DFT results

* NbW4V5 in P4/mmm, on the lattice of NbW4Mo5: DFT (PBEsol) density of states N(E) averaged over approximately E$_{F}$ ± 0.2 eV 1.105 states/eV per atom
* BaAgNiAl$_{5}$ in C2/c: r2SCAN meta-GGA calculated density 4.685 g/cm3, average nearest-neighbor distance ⟨d$_{NN}$⟩ 2.548 Å, lattice parameter a 8.447 Å, lattice parameter b 10.21 Å, unit-cell parameter c 8.357 Å, cell angle beta (conventional cell) 120.3 degrees
* SrCaNI in P-6m2, P3m1 order with 100% unlike pairs: PET-OMat-S (machine-learned potential) volume 25.3 Å³ per atom
* ordered AlSe$_{0.2}$S$_{0.8}$ in Immm: r²SCAN+SOC volume 17.8 Å³ per atom
* ZrRhAl in P$\bar{6}$2m: r2SCAN meta-GGA E$_{f}$ -0.93 eV atom⁻¹
* CsSn$_{2}$Br$_{5}$ in I4/mcm, uniaxial [110] strain of -1.5%: DFT (PBEsol) volume 32.9 Å³ per atom; vs measured: unstrained CsSn2Br5 (I4/mcm): volume 34.36 Å³/atom (diffraction)
* In$_{2}$Ga$_{2}$GeO$_{8}$ in C2/m, (001) in-plane biaxial strain of -1%: HSE06@PBE theoretical energy gap 3.41 eV
* Mg3 S1 Se1 Te1 in Imm2: DFT (PBEsol) volume 27.0 Å³ per atom